When Au2PdY (Pmmn, no. 59) is calculated with DFT (LDA), the formation enthalpy is -0.82 eV per atom.

We ran DFT-r2SCAN on Ta2Hf2C3 (C2/m, no. 12) and found that its crystallographic density D_x is 13.48 g/cm³, its energy relative to competing phases is 39 meV per atom, its cohesion energy is 8.24 eV per atom and its N(E_F) is 0.28 per eV per atom.

We ran DFT-r2SCAN on IrLi (Pmmn, no. 59) and found that its crystallographic density D_x is 12.31 g/cm³, its energy relative to competing phases is 39 meV per atom, its cohesion energy is 4.58 eV per atom and its N(E_F) is 0.56 per eV per atom.

We ran RPBE on Ni2CaGe2 (I4/mmm, no. 139) and found that its DFT-RPBE adsorption energy E_ads of C is 2.853 eV, its DFT-RPBE CH3 adsorption energy is 0.64 eV and its C adsorption energy minus CH3 adsorption energy (RPBE) is 2.21 eV.

When the (210) surface of TiGe (Pnma) is calculated with RPBE, the DFT-RPBE adsorption energy E_ads of H is 0.10 eV, the DFT-RPBE adsorption energy E_ads of N is -0.39 eV and the RPBE adsorption energy difference E_ads(H) − E_ads(N) is 0.488 eV.

When Tm4Ni3Ga (Pmm2) is calculated with DFT-r2SCAN (remark: 4f moments left out), the total magnetic moment per atom is 0.00 μ_B/atom.

When Er2C2Se (C2/c, no. 15) is calculated with DFT-r2SCAN, the bulk elastic modulus is 90 GPa.

We ran DFT-r2SCAN on Rh6SrAs4 (P-6m2, no. 187) and found that its total magnetic moment per atom is 0.00 μ_B/atom.

When Sr2BiH (P4/nmm) is calculated with r²SCAN+rVV10, the formation enthalpy is -0.76 eV per atom.

When the neutral Vac_Tl defect in BiTlTe2 (R-3m, no. 166) is calculated with r²SCAN+rVV10, the ΔM_tot per vacancy is 0.00 Bohr magnetons.

When Hf3B4 (Immm) is calculated with DFT-r2SCAN, the formation enthalpy is -0.91 eV per atom.

We ran DFT-HSE06 on TiSn4O10 (P-1) and found that its total magnetic moment per atom is 0.00 μ_B/atom.

When Pd3AuSn2 (P-3m1) is calculated with DFT-r2SCAN, the mean atomic volume is 17.3 A^3/atom.

We ran G0W0 from r²SCAN on zircon ThGeO4 (against: GaAs) and found that its calculated E_g (G0W0) is 6.73 eV.

We ran DFT-r2SCAN on the (010) face of MoNaN2 (Pbca, no. 61) and found that its surface energy σ is 0.81 J/m².

We ran r²SCAN (on a learned potential's structures, which DFT didn't relax again where its forces were small, with any size correction from that potential's own relaxations) on ilmenite-type CuVO3 (R-3) and found that its 3D O vacancy migration barrier is 1.47 eV.

We ran r²SCAN+rVV10 on the (100) face of Bi3In5 (I4/mcm, no. 140) and found that its surface energy σ is 0.48 J/m².

We ran DFT-HSE06 on La2IrO6 (P21/c) and found that its calculated lowest direct bandgap is 2.02 eV and its calculated band gap with SOC is 1.88 eV.

When Ruddlesden-Popper Fe2Sr3O7 is calculated with r²SCAN, for its lowest face, the E_surf is 0.64 J/m² and the work function is 2.89 eV.

We ran r²SCAN+rVV10 on In2TeS2 (I4_1md, no. 109) and found that its crystallographic density D_x is 4.52 g/cm³, its energy relative to competing phases is 35 meV per atom and its cohesion energy is 3.41 eV per atom.

When Sc2Sr3O5Se (P4/mmm, no. 123) is calculated with DFT-r2SCAN, the total magnetic moment per atom is 0.00 μ_B/atom.

We ran DFT-r2SCAN on olivine-type SnMg2S4 and found that its shear modulus μ is 29 GPa and its modulus of elasticity in tension is 73 GPa.

We ran the study of a defect in HSE06 (with r²SCAN's lattice and size correction) on the Co_i defect in Cd4Se3S (Pmn2_1, no. 31) and found that its min(E_T − E_V, E_C − E_T) for the deepest defect level in HSE06 is 0.80 eV.

We ran DFT-r2SCAN on Cd2Zn2Te3Se (C2) and found that its high-frequency dielectric constant ε_∞ (r2SCAN) is 7.46.

We ran DFT-r2SCAN on AlYO3 (P6_3cm, no. 185) and found that its mean atomic volume is 11.7 A^3/atom. Experiment gives AlYO3 (P63/mmc) a volume of 12.34 Å³/atom (diffraction).

We ran DFT-r2SCAN on Ti3Ru (Immm) and found that its bulk elastic modulus is 156 GPa.

When V2TiO4 (Fd-3m, no. 227) is calculated with DFT-HSE06, the total magnetic moment per atom is 0.00 μ_B/atom.

We ran r²SCAN+U on VAlO3 (R-3, no. 148) and found that its OH adsorption free energy is -0.19 eV, its η_OER is 1.59 V, its ΔG(OH* → O*) is 0.23 eV and its distance of the descriptor ΔG(*O) − ΔG(*OH) from 1.6 eV is 1.37 eV.

When the (112) face of AgLaSb2 (P4/nmm, no. 129) is calculated with r²SCAN+rVV10, the work function is 4.19 eV.

We ran DFT-PBEsol on Bi4Zn3Sb2 (P-1, no. 2) and found that its calculated band gap E_g is 0.00 eV.

We ran DFT-r2SCAN on the (10-13) face of Ga2Ag2ZrHf (P-6m2, no. 187) and found that its surface energy σ is 1.59 J/m².

When the (100) surface of WTeSe (C2/m) is calculated with r²SCAN+rVV10, the surface energy σ is 0.17 J/m².